Calculations on tetragonal ScTcSn$_4$ [I4/mcm, tetragonal] with r²SCAN yield an atomic volume of 22.2 Å³ per atom. Calculations on orthorhombic CeRhAs [Pnma, orthorhombic] with r²SCAN yield an atomic volume of 20.2 Å³ per atom. When CeRhAs (Pnma) is measured, the volume is 19.92 Å³/atom (diffraction).